tetragonal AgBiF4 (No. 141), under biaxial strain of +2.4% in the (001) plane / r²SCAN (remark: without LO-TO splitting) / highest phonon wavenumber at q = 0 (without LO–TO splitting) 415 1/cm
cinnabar (mercury sulfide) (No. 154) / r²SCAN / bulk modulus 18 GPa [measured: bulk modulus = 19.4 GPa (powder, high-pressure X-ray diffraction to 20 GPa)]